Computed values

Formula; Symmetry; System; Method; Remark; Result; experiment
orthorhombic Pd₂Nb; Immm; pressurized to 3 GPa; r2SCAN-L; -; "mean density of states in a window of roughly ±0.2 eV centred on EF 0.613 states/eV per atom; average Fermi velocity 5.501 10⁵ m/s"; -
HgZn2Cd2STe4; P1; -; r²SCAN; -; me* 0.09 m₀; -
monoclinic Ni₂CoWMoSi₄; C2; pressurized to 12 GPa; r²SCAN; -; volume 13.2 Å³ per atom; -
Sr2CdO2I2; C2/m; -; r2SCAN+rVV10; -; me* 0.35 m₀; -
Lu3Ta2N5O2; I4/mmm; -; EV93; -; me* 0.16 m₀; -
monoclinic Ag₂Sb₂MnSe₆; C2; C2 ordered phase, 67% dissimilar pairs; MACE-MPA-0 (machine-learned potential); -; configurational energy (C2/m ordering taken as zero) 2.041 meV/atom; -
MgMnSi; P4/nmm; +1.2% uniaxial strain along [001]; r²SCAN; doubtful; volume 15.9 Å³ per atom; -
TiPt4Al3; P4/mmm; -; mBEEF; doubtful: it includes the strain energy of another functional's geometry; formation energy from the elements -1.13 eV atom⁻¹; -
α-Ga₂O₃; R3̄c; shear strain of +6.75% between the [112̄0] and [11̄00] directions; HSE; -; calculated bandgap energy 4.44 eV; unstrained Ga2O3 (α, corundum, R-3c): band gap 5.1 eV
ramsdellite TiO2; Pnma; -1.2% uniaxial strain along [001]; r²SCAN; -; volume 11.3 Å³ per atom; unstrained TiO2 (Pnma): volume 11.43 Å³/atom (diffraction)
trigonal ZrIn₂Cl₆; P3̄1m; pressurized to 3 GPa; SCAN0; -; calculated Eg^dir 3.196 eV; -
tetragonal Rb₂GeBr₂I₂; I4/mmm; under biaxial strain of -1% in the (001) plane; PET-OMat-S (machine-learned potential); -; "strain energy per atom 0.991 meV/atom; half-trace of the in-plane stress tensor (compression negative) -0.394 GPa"; -
trigonal GeSn₁₁; P31m; shear strain of +4.5% between the [0001] and [11̄00] directions; GFN1-xTB (tight binding); -; "strain energy per atom 3.567 meV/atom; shear component of the stress tensor 0.752 GPa"; -
rhombohedral BiRbS₂; R3m; -; TM; -; volume 28.3 Å³ per atom; -
cubic NbNaO₃; -; pressurized to 8 GPa; HSE; -; volume 11.7 Å³ per atom; NbNaO3 (Pm-3m) at ambient pressure: volume 12.24 Å³/atom (diffraction)
rhombohedral Pt₃PdGeSi₃; R3; lattice fixed to that of PdNi₃GeSi₃; r²SCAN; -; mean density of states in a window of roughly ±0.2 eV centred on EF 0.315 states/eV per atom; -
monoclinic B₅P₂AsSb₂; C2; -; DD-RSH-CAM; -; calculated bandgap energy 1.65 eV; -
Ca2AuO2Cl; R-3m; -; MACE-MPA-0+D3(BJ) (machine-learned potential); -; formation energy from the elements -2.31 eV atom⁻¹; -
cubic AlIrNbLi; F4̄3m; -; WC; -; "longitudinal sound velocity vl (polycrystalline) 5.774 km s⁻¹; speed of sound (shear waves, polycrystal) 3.244 km s⁻¹; Debye temperature from elastic wave velocities 441.9 K"; -
tetragonal Ni₂PdTa; P4/mmm; lattice fixed to that of TaFeNi₂; PBEsol+DMFT; -; calculated bandgap energy 0.00 eV; -
hexagonal In₃LuC₃; P6₃/mmc; -; PET-OMat-S (machine-learned potential); without LO-TO splitting; highest Γ-point phonon frequency 574 cm⁻¹; -
Zr10CrW; P-1; -; PET-OMat-S (machine-learned potential); -; "Voigt–Reuss–Hill shear modulus 23.56 GPa; Hill-averaged Young's modulus 64.69 GPa; VRH Poisson's ratio 0.373; longitudinal sound velocity vl (polycrystalline) 3.970 km s⁻¹; speed of sound (shear waves, polycrystal) 1.788 km s⁻¹; Debye temperature from elastic wave velocities 215.7 K"; -
trigonal La₂CaSe₃; P3̄m1; -; SevenNet-0 (machine-learned potential); -; "c44 36.01 GPa; VRH Poisson's ratio 0.343; longitudinal sound velocity vl (polycrystalline) 3.947 km s⁻¹; speed of sound (shear waves, polycrystal) 1.930 km s⁻¹; Debye temperature from elastic wave velocities 213.1 K"; -
NbS2; R-3m; -1.2% biaxial strain in the (0001) plane; HSE06+D3(BJ); -; "mean density of states in a window of roughly ±0.2 eV centred on EF 0.486 states/eV per atom; average Fermi velocity 5.324 10⁵ m/s"; -
trigonal TiZr₂CN₂; P3m1; -; r²SCAN; -; mean density of states in a window of roughly ±0.2 eV centred on EF 0.316 states/eV per atom; -
monoclinic AlGa₄Sb₅; Cm; under biaxial strain of -1.6% in the (112̄0) plane; LDA; -; volume 27.3 Å³ per atom; -
monoclinic Cu₂CeK₂S₄; C2/m; -; HSE; -; formation energy from the elements -1.35 eV atom⁻¹; -
tetragonal Zn₄CdSe₅; I4/mmm; -; PET-OMat-S (machine-learned potential); without LO-TO splitting; highest Γ-point phonon frequency 168 cm⁻¹; -
tetragonal Ga₂Cu₂Y; P4/nmm; -; SevenNet-0 (machine-learned potential); without LO-TO splitting; highest Γ-point phonon frequency 229 cm⁻¹; -
Ta2MoO8; Cmm2; +6.75% shear strain between [010] and [001]; GGA-PBEsol; doubtful: the cells may differ in a second way, such as a distortion that only some of them made, so their differences needn't come from the stated change; me* 0.67 m₀; -
A15 RuCr₃; -; -; MACE-MPA-0 (machine-learned potential); -; volume 12.2 Å³ per atom; -
GeSb2Se2Te2; R-3m; -; mBEEF; -; volume 26.0 Å³ per atom; -